DFT results

Task: estimate the GGA-PBEsol result for Ti4Fe2CN [P-3m1].
Answer: cell volume per atom 11.5 A^3/atom

Q: What does PET-OMat-S (machine-learned potential) give for ordered Mg0.5Zn0.5O [R3m]?
A: The cell volume per atom is 12.3 A^3/atom.

Q: What does r²SCAN give for ordered In0.5Al0.5Sb [P-4m2] (uniaxially strained by +1.6% along [001])?
A: The CBM effective mass is 0.06 m0.

Q: What does GGA-PBEsol give for ZnB2CSi [Pmn2_1] (uniaxially strained by +2.4% along [100])?
A: The unit-cell edge length a is 2.949 angstrom, the unit-cell edge length b is 10.87 angstrom, the length of lattice vector c is 3.943 angstrom, the density ρ is 3.341 g cm⁻³, the nearest-neighbor distance averaged over all atoms is 1.837 angstrom and the d_min(Si–first shell) is 2.066 angstrom.

Task: estimate the PET-OMat-S (machine-learned potential) result for MoHf2C3 [P63mc] (+3% uniaxial strain along [11-20]).
Answer: cell volume per atom 14.7 A^3/atom

Q: What does GGA-PBE give for YNbO4 [P2/c] (+1.5% equibiaxial strain in (010), other strain components zero)?
A: The nearest-neighbor distance averaged over all atoms is 1.992 angstrom, the d_min(O–first shell) is 1.873 angstrom and the maximum distance from O to its first-shell neighbors is 1.991 angstrom.

Q: What does PBE0 give for ordered CuIn0.5Ga0.5O2 [P-3m1]?
A: The calculated Eg (direct) is 3.546 eV.

Q: What does GGA-PBEsol give for ScGaO3 [C2/m]?
A: The formation energy from the elements is -2.78 eV/atom.

Q: What does r²SCAN give for LiAg3O2 [Pn-3m]?
A: The density ρ is 6.952 g cm⁻³, the nearest-neighbor distance averaged over all atoms is 2.414 angstrom, the unit-cell edge length a is 5.574 angstrom and the average distance from the Ag site to its 4 nearest neighbors is 2.414 angstrom.
As measured, LiAg3O2 (Ibam) has a density of 7.04 g/cm³.

Q: What does GW (G0W0 from PBEsol) give for rock-salt CsF [Fm-3m] (biaxially strained by +3% in the (001) plane)?
A: The calculated Eg is 8.10 eV.
Experimentally, unstrained CsF (Fm-3m) has a band gap of 9.9 eV.

Task: estimate the rev-vdW-DF2 result for AlBNSb [P3m1].
Answer: N(E) within ~0.2 eV of EF 0.259 states/eV per atom

Task: estimate the SCAN result for ordered Ge0.25Si0.75 [R3m].
Answer: cell volume per atom 20.7 A^3/atom

Task: estimate the GGA-PBEsol result for ordered Hf0.5Zr0.5Si [Pmc2_1] (remark: doubtful: it includes the strain energy of another functional's geometry).
Answer: formation energy from the elements -0.98 eV/atom

Q: What does GGA-PBEsol give for Sc2BiAlO6 [R3]?
A: The cell volume per atom is 11.5 A^3/atom.

Task: estimate the GGA-PBE result for WGeSiO6 [P2] (biaxially strained by +2% in the (001) plane).
Answer: calculated Eg 0.64 eV

Q: What does HSE06@PBE give for a sheet of InS (in-plane uniaxial ε = +0.75%, ⊥ shortest lattice translation)?
A: The calculated Eg is 2.75 eV.

Q: What does HSE give for CsCaF3 [Pm-3m] (using the CsPbF3 cell parameters)?
A: The calculated Eg is 8.05 eV.

Task: estimate the GW (G0W0 from PBE) result for cubic CsPbBr3 [Pm-3m] (under 0.5 GPa).
Answer: calculated Eg (direct) 2.616 eV

Q: What does LDA give for WMoS4 [P-6m2]?
A: The calculated Eg is 0.74 eV.
In experiments on WMoS4 (alloy, P63/mmc), the band gap is 1.4 eV (photoluminescence at ambient conditions).

Q: What does Stillinger-Weber (force field) give for Cd2Zn6S7Se [P3m1] (+0.8% biaxial strain in the (0001) plane)?
A: The cell volume per atom is 21.5 A^3/atom.

Task: estimate the LDA result for Ga2NP [P3m1] (under 1.5 GPa) (remark: doubtful: the result may have an error that comes from the set-up or the analysis).
Answer: mean first-shell distance at the Ga site 2.084 angstrom

Q: What does GGA-PBEsol give for ordered PbHf0.5Ti0.5O3 [P4/mmm] (remark: doubtful)?
A: The CBM effective mass is 0.75 m0.

Q: What does GGA-PBEsol give for SnGeO4 [Cmmm]?
A: The maximum distance from Ge to its first-shell neighbors is 1.944 angstrom.

Task: estimate the GGA-PBE result for CsCl-type RuAl (biaxially strained by -2.4% in the (001) plane).
Answer: cell volume per atom 13.3 A^3/atom
When unstrained RuAl (Pm-3m) is measured, the volume is 13.39 Å³/atom (diffraction).

Q: What does PET-MAD-S 1.6 (machine-learned potential) give for Al6N5P [P3m1]?
A: The K0 is 163 GPa.

Q: What does GGA-PBE give for CuAg2TeS3I [Cm]?
A: The harmonic average of the effective mass of holes over crystal directions is 0.818 m0.

Q: What does rev-vdW-DF2 give for ordered W0.5Mo0.5S1.5Se0.5 [P3m1] (biaxially strained by +1% in the (0001) plane)?
A: The CBM effective mass is 0.60 m0.

Q: What does GGA-PBEsol give for Sc3AlN4 [Cmmm]?
A: The cell volume per atom is 10.5 A^3/atom.

Task: estimate the HSEsol result for NaInSnO4 [Pmc21] (on the lattice of CuInSnO4).
Answer: calculated Eg (direct) 3.280 eV

Task: estimate the HSE result for MnTiO3-I.
Answer: calculated Eg (direct) 3.423 eV and max. atomic spin moment ms 4.525 μ_B
As measured, MnTiO3 (R-3) has an ordered moment of 4.55 μB (for Mn, at 4.2 K, by neutron diffraction).

Q: What does GGA-PBE give for Sr2PtTeO6 [I4/m]?
A: The unit-cell edge length a is 5.759 angstrom, the length of lattice vector c is 8.371 angstrom, the density ρ is 7.104 g cm⁻³ and the nearest-neighbor distance averaged over all atoms is 2.187 angstrom.

Task: estimate the MACE-MPA-0 (machine-learned potential) result for ordered ScIn0.5Ga0.5Se3 [R3].
Answer: G_VRH 17.91 GPa, modulus of elasticity (Hill average) 48.66 GPa, elastic stiffness constant C11 89.17 GPa, elastic stiffness constant C12 51.41 GPa, elastic stiffness constant C13 40.21 GPa and elastic stiffness constant C33 77.14 GPa